crystal; space group; system; observed; method; remark; result
orthorhombic Ti₁₅WO₃₂; Fmmm, no. 69; -; -; r²SCANh; the magnetic order is undecided; magnetic moment 0.0 μ_B/atom
orthorhombic MoCuCd₆As₁₆; I222, no. 23; -; -; r²SCAN+rVV10; -; formation energy per atom 0.0 eV per atom
triclinic Ga₃BN₄; P1, no. 1; -; -; r²SCAN; -; formation energy per atom -0.6 eV per atom
orthorhombic Zn₂TiO₄; Imma, no. 74; H in an interstitial position; -; r²SCAN, against HSE06's band edges; -; "donor transition level below the conduction band minimum 0.37 eV; depth of the defect's deepest level from the nearer band edge 0.37 eV; ΔE_form(H_i, q = +1, EF = E_VBM) for a H₂ gas reservoir -1.19 eV"
monoclinic Cs₃Ta₂As₄O₁₂Cl; P2₁/m, no. 11; -; -; r²SCAN0; -; magnetic moment 0.0 μ_B/atom
orthorhombic Y₃MnAl₄O₁₂; Ibca, no. 73; -; -; r²SCAN+U; -; "density 4.66 g/cm^3; decomposition energy (negative if stable) 19 meV per atom"
monoclinic VO(SeO₃)F; P2₁, no. 4; -; -; r²SCAN+rVV10; -; average volume per atom 13 Å³/atom
AuAlS2; Pna21; -; -; HSE06; -; calculated bandgap 3.5 eV
Sr2Bi2O4Se; I4/mmm; -; -; r²SCAN+rVV10; -; magnetic moment 0.0 μ_B/atom
tetragonal Sr₂Cu₂ZnO₂Te₂; I4/mmm, no. 139; -; -; the study of doping limits (r²SCAN, against HSE06's band edges); -; "p-type doping limit relative to the valence band maximum -0.34 eV; E_CBM − E_pin for n-type doping 1.17 eV"
orthorhombic Y₂Si₂O₇; Pcca, no. 54; -; Y2Si2O7 (phase not stated): density 4.06 g/cm³; PBEsol; -; "density 4.28 g/cm^3; decomposition energy (negative if stable) 72 meV per atom"
trigonal Mg₂CdS₃; P3m1, no. 156; -; -; r²SCAN; -; formation energy per atom -1.3 eV per atom
rhombohedral ThPa₂C₂O₃; R3m, no. 160; -; -; r²SCAN; -; "density 10.64 g/cm^3; cohesive energy (E_coh) 7.73 eV per atom"
Mg3In2O6; C2/m; -; -; HSE06; -; calculated bandgap 4.1 eV
orthorhombic CeTeBr; Pnma, no. 62; -; -; r²SCAN+rVV10; -; "density 5.51 g/cm^3; decomposition energy (negative if stable) 43 meV per atom; cohesive energy (E_coh) 4.67 eV per atom"
trigonal Ge₂S₃; P3̄1m, no. 162; -; -; r²SCAN; -; formation energy per atom -0.3 eV per atom
orthorhombic LaReBeB₃; Pbam, no. 55; (041) face; -; r²SCAN; -; surface energy σ 2.0 J m⁻²
hexagonal BeWN₂; P6₃mc, no. 186; -; -; r²SCAN; -; calculated direct band gap 1.50 eV
monoclinic CaPbBi₂Mn₄Al₂O₁₆; Pm, no. 6; -; -; r²SCAN+U+rVV10; the magnetic order is undecided; magnetic moment 0.5 μ_B/atom
cubic CaPbS₂; Fd3̄m, no. 227; -; -; HSE06; -; calculated direct band gap 2.88 eV
orthorhombic Li₂VF₆; Pnma, no. 62; (110) face; -; r²SCAN+rVV10; -; "semilocal ionization energy 7.27 eV; electron affinity at the semilocal level 6.38 eV"
orthorhombic Zr₆Al₄N₃; Cmcm, no. 63; -; -; LDA; -; magnetic moment 0.0 μ_B/atom
triclinic Ba₇Sr₁₆CaFe₁₆N₃₂; P1, no. 1; -; -; r²SCAN; -; magnetic moment 0.0 μ_B/atom
tetragonal Ti₂MnRu₃Si₂; P4̄m2, no. 115; (112) face; -; r²SCAN; -; surface energy σ 2.3 J m⁻²
orthorhombic Rb₃InSb₂; Ibam, no. 72; -; -; HSE06; -; "calculated direct band gap 1.24 eV; calculated E_gap with SO coupling 1.11 eV"
Be3TaN3; P-6m2; -; -; r²SCAN; -; average volume per atom 8 Å³/atom
rhombohedral Hf₅Al₂C₃; R3̄m, no. 166; -; -; r²SCAN; -; "rigidity modulus 124 GPa; Young's modulus E 293 GPa"
monoclinic Na₃AlTe₃; P2₁/c, no. 14; -; -; HSE06; -; calculated bandgap 2.9 eV
orthorhombic Sc₂CoGe₆; Cmce, no. 64; -; -; r²SCAN; -; "density 6.20 g/cm^3; decomposition energy (negative if stable) 0 meV per atom; cohesive energy (E_coh) 4.44 eV per atom; Fermi-level density of states 0.39 per eV per atom"
orthorhombic LiF; Pnma, no. 62; -; LiF (Fm-3m): volume 8.17 Å³/atom (diffraction); r²SCAN; -; average volume per atom 10 Å³/atom
monoclinic BaAl₂As₂; P2₁/c, no. 14; -; -; r²SCANh; -; r2SCANh band gap 1.70 eV
tetragonal MnFeCo₂Ni₂GaGe; P4̄m2, no. 115; -; -; r²SCAN; -; average volume per atom 12 Å³/atom